| Compound | Symmetry | Theory | Remark | Bulk modulus [GPa] | observed |
|---|---|---|---|---|---|
| Ag1 Ba1 Te3 Y1 | Cmcm | GGA-PBEsol | - | 40 | - |
| Al2 Be2 N3 P3 Si2 | P1 | PET-OMat-S+D3(BJ) (machine-learned potential) | - | 141 | - |
| B3 W2 | Imm2 | HSE06 hybrid DFT | - | 354 | - |
| Ba2 Zn3 | Immm | MACE-MPA-0 (machine-learned potential) | - | 24 | - |
| Fe1 Re2 Sn3 | Cmmm | GGA-PBEsol | - | 157 | - |
| AgAlSiSe4 | I-4 | GGA-PBEsol | - | 36 | - |
| Cu4 Fe1 In1 | F4̄3m | r2SCAN meta-GGA | not the ground state | 131 | - |
| tetragonal zirconium oxysulfide | - | GGA-PBEsol | - | 183 | - |
| Li6NCl3 | P-3m1 | GGA-PBEsol | - | 39 | - |
| O1 Sn2 Zr6 | P3̄m1 | MACE-MPA-0 (machine-learned potential) | - | 125 | - |
| O3 Sr1 | Aea2 | MACE-MPA-0 (machine-learned potential) | doubtful: it relaxed to a cell whose proportions differ from the given one's by over 8% | 61 | - |
| Hf2 S4 Se4 Sn1 Ti1 | C2/m | rVV10 | doubtful: it relaxed to a cell whose proportions differ from the given one's by over 8% | 38 | - |
| V2GaC | R-3m | GGA-PBEsol | - | 183 | - |
| Al1 Ca1 Nb1 O6 Sr1 | F4̄3m | vdW-DF-cx | - | 183 | - |
| Sc2SbSe | R-3m | r2SCAN meta-GGA | - | 76 | - |
| WMoPtAl | F-43m | MACE-MPA-0 (machine-learned potential) | - | 284 | - |
| Ca2 O3 Zn1 | Pnma | GGA-PBEsol | - | 113 | - |
| Bi1 Os1 Pd1 | F4̄3m | optB88-vdW | - | 122 | - |
| Al1 Ca3 | Pm3̄m | PET-OMat-S (machine-learned potential) | - | 24 | - |
| Fe1 Sn3 Ti2 | Cmmm | r2SCAN meta-GGA | not the ground state; doubtful | 84 | - |
| C2 Li1 Se2 | C2/m | GGA-PBEsol | - | 17 | - |
| Ge1 Sc2 Te1 | R3m | PET-MAD-S 1.6 (machine-learned potential) | - | 62 | - |
| Cl1 Sc1 Se1 | Pmmn | SevenNet-l3i5+D3(BJ) (machine-learned potential) | - | 35 | - |
| Pd1 Pt1 Se2 | Pmmm | GGA-PBEsol | - | 105 | - |
| rock-salt magnesium selenide | Fm3̄m | AFQMC | - | 70 | bulk modulus = 62.8 GPa (powder, energy-dispersive X-ray diffraction under pressure) |
| Hg8SeTe7 | P-42m | GGA-PBEsol | - | 43 | - |
| C1 Cu3 | R3̄c | MACE-MPA-0 (machine-learned potential) | - | 83 | - |
| Al2 Hf1 Ru1 | F4̄3m | GGA-PBEsol | - | 165 | - |
| Fe1 V2 | P3̄m1 | GGA-PBEsol | - | 243 | - |
| Ag1 Mg2 Pt1 | Fm3̄m | GGA-PBEsol | - | 101 | - |
| Co1 Nb1 Pd1 | Imm2 | HSE06 hybrid DFT | doubtful | 211 | - |
| Ag3 As1 Se4 | P4̄3m | GGA-PBEsol | - | 58 | - |